DFT results

Compound & Space group & System & experimental value & Functional & Result \\
\hline
CoSe & No. 194 & - & volume 15.12 Å³/atom (diffraction) & optB88-vdW & mean atomic volume 14.7 Å³/atom \\
ScN & No. 186 & keeping the GaN lattice & unstrained ScN (rock-salt, Fm-3m): smallest direct gap 2.1 eV & DFT (LDA) & calculated direct band gap 2.906 eV \\